hybrid DFT (HSE06) gives KCuC2N2 (R-3m) (remark: doubtful: two programs disagree under PBEsol) a volume per atom of 25 A^3/atom. hybrid DFT (HSE06) gives AuAg (P2_1/m, no. 11) (remark: doubtful) a mean Fermi speed of 12.49 10⁵ m/s. PET-OMat-S (machine-learned potential) predicts that SrMgAg2In2 (P-3m1, no. 164) (biaxial ε∥ = +1%, (0001) plane) has a volume per atom of 26 A^3/atom. DFT (PBEsol) predicts that Mg2Cd2SSe3 (P3m1, no. 156) has a bulk modulus of 52 GPa. Experiment gives C6H6BIO2 (P-1) a volume of 12.37 Å³/atom (193 K, diffraction). r²SCAN+D3(BJ) gives C6H6BIO2 (P-1) a volume per atom of 12 A^3/atom. PBEsol+U predicts that cesium cobalt trichloride (P6_3/mmc, no. 194) has a net magnetization of 0.6 μB per atom. PET-OMat-S (machine-learned potential) gives CoTeO (P4/nmm, no. 129) (remark: doubtful: it relaxed to a cell whose proportions differ from the given one's by over 8%) a polycrystalline shear modulus in the Voigt-Reuss-Hill approximation of 22.15 GPa, an isotropic Young's modulus in the Voigt–Reuss–Hill (VRH) scheme of 57.46 GPa, an elastic tensor component C11 of 162.4 GPa, an elastic tensor component C12 of 112.8 GPa, an elastic tensor component C13 of 8.25 GPa and an elastic tensor component C33 of 29.27 GPa. vdW-DF-C09 predicts that RePd5Si (P4/mmm) (remark: doubtful: it includes the strain energy of another functional's geometry) has a ΔEf of -0.1 eV per atom.